Simulation summary

CuNbN2 [R-3m] by DD-r2SCANH with spin-orbit coupling → computed VBM–CBM gap 0.75 eV; vs experiment: optical gap = 1.3 eV (optical absorption onset)
potassium plumbate [P6_3/mcm, hexagonal] by DD-r2SCANH with spin-orbit coupling → computed VBM–CBM gap 3.31 eV
Cs2MnVF6 [P4/mmm] by r2SCAN+U → computed VBM–CBM gap 3.22 eV
matlockite-type calcium hydride bromide by HSE06+D3 → computed VBM–CBM gap 4.98 eV
KAlH4 [P3221] by HSE → computed VBM–CBM gap 6.49 eV
NaPb2RbSe3 [P-1, triclinic] by HSE → computed VBM–CBM gap 1.69 eV
Hg4CdO5 [C2] by HSE06+D3 → computed VBM–CBM gap 2.37 eV
iron monosilicide [Pm-3m, cubic] by r²SCAN → computed VBM–CBM gap 0.00 eV; vs experiment: FeSi (phase not stated): band gap = 0.05 eV (100 to 170 K, transport gap from intrinsic conductivity, intrinsic conductivity Arrhenius fit)